| formula | symmetry | case | functional | remark | result | experiment |
|---|---|---|---|---|---|---|
| RhAs (rhodium monoarsenide) | No. 62 | - | DFT (LDA) | - | magnetization M 0.00 Bohr magnetons per atom | - |
| Y2Mn5Co12 | No. 166 | (11-20) surface plane | DFT (r2SCAN) | - | E_surf 1.86 J m⁻² | - |
| scheelite-type calcium wolframate | - | - | DD-RSH-CAM with spin-orbit coupling | - | calculated electronic band gap 7.25 eV | - |
| LiMgCd | No. 63 | - | DFT (r2SCAN) | - | mean atomic volume 19.4 Å^3/atom | - |
| CaNi3 | No. 166 | - | revTPSS | the magnetic order is undecided | site magnetic moment (max.) 0.41 Bohr magnetons; magnetization 0.19 T; absolute value of the spin polarization at EF 44 %; FM stabilisation energy against the most favourable competing order 1 meV per magnetic atom | - |
| NbPd2 | No. 71 | - | r2SCAN, quasi-harmonic to first order | - | mean linear thermal expansion coefficient at 300 K from r2SCAN 9.6 ppm/°C; mean αL (r²SCAN, 300–1000 K) 10.0 ppm/°C; mode-averaged Grüneisen parameter at 300 K calculated with the r²SCAN functional 2.30; isochoric temperature derivative of pressure at 300 K from r2SCAN 5.92 MPa/K | - |
| Ta2Co6B | No. 225 | (111) surface plane | DFT (r2SCAN) | - | WF 4.79 eV | - |
| TaBSe | No. 166 | - | vdW-DF-cx | - | mean atomic volume 14.8 Å^3/atom | - |
| Ga2SiTe | No. 122 | - | r2SCAN with the gap of HSE06, with independent particles | - | Im(ñ) of the film at 193 nm 2.62; film n at 193 nm 1.12 | - |
| SbTeSe3 | No. 11 | - | r2SCAN+rVV10 | - | magnetization M 0.00 Bohr magnetons per atom | - |
| ilmenite-type manganese metastannate | - | - | r2SCAN+U | - | magnetization M 0.00 Bohr magnetons per atom | - |
| NaCaSiO3(OH) | P21 | - | hybrid DFT (HSE06) | - | aa component of the lattice thermal conductivity tensor at 300 K (phonon Boltzmann equation, DFT-HSE06) 2.53 W/(m K); lattice thermal conductivity along the b axis at 300 K from the Boltzmann transport equation with HSE06 3.81 W/(m K); phonon thermal conductivity along c at 300 K from Boltzmann transport calculations with the HSE06 hybrid functional 2.85 W/(m K); thermal-conductivity-weighted median phonon mean free path at 300 K from HSE06 BTE calculations 19.5 nm; directionally averaged lattice thermal conductivity κL of the isotopically pure crystal at 300 K from the HSE06 phonon BTE 3.07 W/(m K); 4ph share of the total scattering rate of heat-carrying phonons at 300 K (HSE06 phonon BTE) 19.6 % | - |
| LiDyW2O8 (lithium dysprosium tungstate) | No. 13 | - | hybrid DFT (HSE06) | - | low-frequency dielectric constant 15.2 | - |
| Ga3AlN4 | Cm | - | B3LYP | - | high-frequency dielectric constant 4.86; frequency of the lowest Γ-point optical mode 156 cm^-1; ω_max(Γ) with LO–TO splitting 790 cm^-1 | - |
| MgIn2N2 | No. 166 | - | rev-vdW-DF2 | - | magnetization M 0.00 Bohr magnetons per atom | - |
| Magnéli phase V8O15 | - | - | DFT (r2SCAN) | - | mean atomic volume 9.9 Å^3/atom | volume = 9.90 Å³/atom (diffraction) |
| Ca3UO6 (tricalcium uranate) | No. 148 | - | hybrid DFT (HSE06) | - | calculated lowest direct bandgap 4.16 eV; calculated electronic band gap Eg with SOC included 3.80 eV | - |
| Sc3AsS2 | No. 164 | spin-orbit: if heavy | isotropic Eliashberg theory in r2SCAN | - | superconducting critical temperature Tc from the isotropic Eliashberg equations 1.5 K | - |
| La2RhZn16 | No. 160 | - | DFT (r2SCAN) | - | E_form -0.33 eV atom⁻¹ | - |
| BiTaO4 (bismuth orthotantalate) | No. 60 | - | r2SCAN+rVV10 | - | calculated electronic band gap 3.29 eV | BiTaO4 (P-1): band gap = 2.77 eV (powder, UV-visible diffuse reflectance) |
| ordered Mg0.5Hg0.5SnP2 | No. 82 | (114) surface plane | r2SCAN+rVV10 | - | E_surf 0.88 J m⁻² | - |
| GeNbTe6 | No. 12 | - | r2SCAN+rVV10 | - | E_form -0.23 eV atom⁻¹ | - |
| La3Ga5O12 (lanthanum gallium garnet) | No. 230 | - | DFT (r2SCAN) | - | four-phonon (4ph) share of scattering among the phonons responsible for heat transport at 300 K from the Peierls–Boltzmann equation in r2SCAN 3.2 % | - |
| CuMg2AlS4 | I-42m | - | DFT (r2SCAN) | - | D_calc 2.71 g/cm^3; energy above the convex hull of competing phases 30 meV/atom; cohesive energy of the solid 4.13 eV atom⁻¹ | - |